DFT results

Experimentally, CuInS2 (chalcopyrite, I-42d) has a band gap of 1.55 eV (single crystal, optical absorption). HSE06 predicts that CuAu-type copper indium sulfide has a calculated energy gap of 1.15 eV.
Experiment gives Cd4SiSe6 (Cc) a band gap of 1.74 eV (single crystal, direct, photocurrent quantum yield spectra). HSE06 predicts that Cd4SiSe6 (#9) has a calculated smallest direct band-gap energy Eg,dir of 1.79 eV.
the study of doping limits (r²SCAN+rVV10, against HSE06's band edges) predicts that Cu2HgSiTe3Se (#8) has an n-type doping limit (E_CBM − EF) of 0.297 eV and a p-type pinning energy relative to the VBM of -0.16 eV.
the study of doping limits (r²SCAN, against HSE06's band edges) gives CuHg2AlTe4 (Pmn21) a p-type pinning energy relative to the VBM of 0.08 eV and an n-type doping limit (E_CBM − EF) of 0.26 eV.